When niobium diselenide (P6$_{3}$/mmc) (+1.5% uniaxial strain along [1-100]) is calculated with rev-vdW-DF2, the cell volume per atom is 21.6 Å³/atom. In experiments on unstrained NbSe2 (P-6m2), the volume is 21.56 Å³/atom (diffraction).
When PtCu$_{6}$ (R$\bar{3}$) is calculated with PET-OMat-S (machine-learned potential), the E$_{f}$ is -0.08 eV atom⁻¹.
When Ni$_{2}$AuZn (I4/mmm) is calculated with PET-OMat-S (machine-learned potential) (remark: without LO-TO splitting), the top zone-centre optical mode is 230 cm⁻¹.
When ordered Sr$_{0.5}$Ca$_{0.5}$Se$_{2}$ (P4/nbm) is calculated with BLYP+D3 (remark: doubtful: it includes the strain energy of another functional's geometry), the E$_{f}$ is -1.50 eV atom⁻¹.
When TiV$_{2}$NiSi$_{2}$ (R$\bar{3}$m) is calculated with TM, the density of states N(E) averaged over approximately E$_{F}$ ± 0.2 eV is 1.001 states/eV per atom.
When AgGaP$_{2}$SeS$_{5}$ (P1) is calculated with rev-vdW-DF2, the electron band mass is 0.28 m_0.
When cubic cobalt(II) oxide (Fm$\bar{3}$m) (-0.8% biaxial strain in the (110) plane) is calculated with PET-OMat-S (machine-learned potential) (remark: not the ground state), the E(ε) − E(0) is 0.977 meV atom⁻¹ and the average in-plane stress (σ$_{xx}$ + σ$_{yy}$)/2 (tensile > 0) is -2.057 GPa.
We ran r²SCAN on ScCuHf$_{2}$N$_{4}$ (Cmcm) (remark: doubtful: it includes the strain energy of another functional's geometry) and found that its E$_{f}$ is -1.53 eV atom⁻¹.
We ran AM05 on Cd2LaPt (Cmcm) (remark: doubtful: it includes the strain energy of another functional's geometry) and found that its E$_{f}$ is -0.65 eV atom⁻¹.
When hexagonal La2O3 (P-3m1) (-1% uniaxial strain along [11-20]) is calculated with WC (remark: doubtful), the electron band mass is 1.37 m_0.
We ran HSE06+D3(BJ) on C$_{2}$N$_{4}$O$_{4}$Te$_{3}$ (C2/c) (remark: doubtful: it includes the strain energy of another functional's geometry) and found that its E$_{f}$ is 0.50 eV atom⁻¹.
We ran r²SCAN on Nb$_{6}$Co$_{7}$ (R$\bar{3}$m) (on the lattice of Nb6Pd7) and found that its net magnetization is 0.95 μB per atom.
When GaVO4 (Cmcm) is calculated with HSE06, the cell volume per atom is 11.6 Å³/atom.
When Co$_{4}$AgSn$_{5}$ (P4/mmm) is calculated with rev-vdW-DF2 (remark: doubtful: it includes the strain energy of another functional's geometry), the E$_{f}$ is 0.13 eV atom⁻¹.
We ran HSE06@PBE on potassium tetrahydridozincate (I4/mmm) and found that its calculated lowest direct bandgap is 3.766 eV.
We ran N12 on ScAuIn$_{5}$ (P4/mmm) and found that its E$_{f}$ is -0.18 eV atom⁻¹.